Calculated properties

NaLuO2 (C2/m) by DFT (PBEsol) -> ΔHf -2.8 eV/atom
SnSe, doped with 10^18.92 cm⁻³ Na, grown at 350 °C with anion share 1 by VASP (PBEsol with hybrid band edges) -> log10 of the free hole concentration p in cm⁻³ 18.93, log₁₀ of the concentration of compensating charges in cm⁻³ 12.53, log10 concentration at the solubility limit (at./cm³) 19.62, supersaturation (μ − μ_sat) -0.184 eV
LuYHg2 (Fm-3m, No. 225) by r2SCAN meta-GGA -> crystallographic density Dx 11.24 g/cm3, energy relative to competing phases 2 meV per atom, cohesive energy 2.89 eV/atom, electronic DOS g(EF) 0.62 per eV per atom
AlGaN:Si (Al content 30%, Si concentration 10^19.5 cm⁻³, T_growth = 1300 °C, Δμ(N) = −1 eV) by our DFT code (r²SCAN, Freysoldt) -> log10 of the free electron concentration in cm⁻³ 19.50, log10 of the total cation vacancy concentration (free and bound) in cm⁻³ 15.46, supersaturation μ − μ_sat of the donor species 0.0654 eV
L12 LaPd3 by r2SCAN meta-GGA -> ΔHf -0.8 eV/atom
MgCdSiSe4 (I-4) by a fit to the RPA's screening (on r²SCAN's bands) -> inverse screening length μ 1.19 Å⁻¹
O in strained Al20Ga26In2N48 (ε = +1.5%) by HSE (32% exact exchange) -> formation energy ΔEf from strain-free parent binaries 30 meV per cation
Be-doped GaSb (10^20.4 cm⁻³) grown at 700 °C with an anion share of 0.5 by VASP (PBEsol with hybrid band edges) -> log10 of the free hole concentration p in cm⁻³ 20.40, acceptor ionization energy EA 0.0101 eV, supersaturation (μ − μ_sat) 0.288 eV
Sr4AsCl5 (Immm, No. 71) by r²SCAN+rVV10 -> ΔHf -2.5 eV/atom
hcp Tc (P6_3/mmc, No. 194) by DFT (PBE) -> calculated energy gap 0.0 eV [observed: band gap 0 eV (hcp, a metal, no gap)]
TmNi2P2 (Pnma, No. 62) by r2SCAN meta-GGA -> ΔHf -1.1 eV/atom
Pr2Co2B2Cl (P-4m2, No. 115) by r2SCAN meta-GGA -> mean atomic volume 18 Å^3/atom
(10-11) NaF surface (P6_3/mmc, No. 194) by r2SCAN meta-GGA (remark: may be polar) -> specific surface energy 1.1 J/m^2
LiTiO(PO4) (Pna2_1, No. 33) by r2SCAN meta-GGA -> mean atomic volume 13 Å^3/atom [observed: LiTiO(PO4) (Pnma): volume 10.67 Å³/atom (diffraction)]
B1 CsH by r2SCAN meta-GGA -> crystallographic density Dx 3.42 g/cm3, energy relative to competing phases -69 meV per atom, cohesive energy 1.77 eV/atom [observed: density 3.41 g/cm³ (rock salt, X-ray density), cohesive energy 82.7 kcal/mol (298 K)]
SrCN2 (I4/mcm, No. 140) by r²SCAN+rVV10 -> magnetization M 0.0 μ_B/atom
Tb3NbO7 (Cmcm, No. 63) by r2SCAN meta-GGA -> crystallographic density Dx 7.82 g/cm3, energy relative to competing phases 26 meV per atom
(331) fluorite-type LaH2 surface by r²SCAN+rVV10 -> electron work function 2.0 eV
Nb3F7 (P-6) by HSE06 hybrid DFT -> Heyd–Scuseria–Ernzerhof (HSE06) energy gap Eg 1.40 eV
Nb Σ5(310) with B and C by DFT (PBE) -> grain boundary formation energy -0.562 J/m^2, GB segregation energy -1.87 eV per solute, grain boundary embrittling potency -1.27 eV per solute, segregation energy of the most weakly bound solute -1.29 eV
PbFCl-type SrIF by vdW-DF3-opt2 -> mean atomic volume 26 Å^3/atom
Zn2B3O6 (I-43m, No. 217), ion: Cu, by: interstitial, directions: 1 by r²SCAN (on a learned potential's structures, which DFT didn't relax again where its forces were small, with any size correction from that potential's own relaxations) -> migration energy of interstitial copper 2.30 eV
Hg2Zr3Te8 (R-3m), (0001) surface by r²SCAN+rVV10 -> specific surface energy 0.1 J/m^2
KSc2F7 (C2/m, No. 12) by r²SCAN+rVV10 -> ΔHf -4.1 eV/atom